Formula & Symmetry & Theory & Volume [Å³ per atom] & experiment \\
\hline
Y2CuAl3 & P63/mmc & r²SCAN & 19.2 & - \\
LaCoGe$_3$ & I4mm & r²SCAN & 18.6 & volume 18.67 Å³/atom (diffraction) \\
NaY$_2$S$_3$ & Immm & r²SCAN & 21.6 & - \\
CsBa$_7$Ir$_{12}$O$_{36}$(O$_2$) & R3 & r²SCAN & 14.7 & - \\
HfPd$_2$Zn & I4/mmm & r²SCAN & 15.8 & - \\
ThRu & Pm$\bar{3}$m & r²SCAN & 22.4 & - \\
CsAl$_2$SbTe$_2$ & P4$_2$/mmc & HSE06+D3 & 32.5 & - \\
V$_{19}$S$_{36}$ & P1 & r²SCAN & 18.4 & - \\
Li$_{15}$FeO$_7$N & Cm & r²SCAN & 8.2 & - \\
CsTi$_6$GaSi$_9$Te$_2$ & P$\bar{4}$m2 & r2SCAN+rVV10 & 17.4 & - \\
KIr2As2 & I4/mmm & r²SCAN & 21.6 & - \\
Sr$_3$SnI$_2$ & Immm & r2SCAN+rVV10 & 39.8 & - \\
CsIn$_2$Te$_4$ & C2/m & r2SCAN+rVV10 & 42.4 & - \\
Ni8Pt & I4/mmm & r²SCAN & 11.1 & - \\
LaCu$_3$As$_2$ & C2/m & r²SCAN & 17.5 & - \\
CaCuO2 & P4/mmm & r2SCAN+U & 11.7 & - \\
Cu$_3$NbO$_6$ & Ia$\bar{3}$ & r²SCAN & 10.8 & - \\
BSe & R-3m & r2SCAN+D4 & 16.3 & - \\
NiSn$_3$As$_4$ & I$\bar{4}$2m & r2SCAN+rVV10 & 25.7 & - \\
BaIrGe$_3$ & P4/nmm & r²SCAN & 21.5 & - \\
GaSnTaO6 & P42nm & r2SCAN0 & 11.0 & - \\
SmNi4P2 & Pnnm & LDA & 12.6 & volume 13.60 Å³/atom (diffraction) \\
NbO(PO$_4$) & Cmc2$_1$ & r²SCAN & 14.9 & NbO(PO4) (P4/n): volume 11.97 Å³/atom (diffraction) \\
PdSiSe & Pca21 & r2SCAN+rVV10 & 17.7 & - \\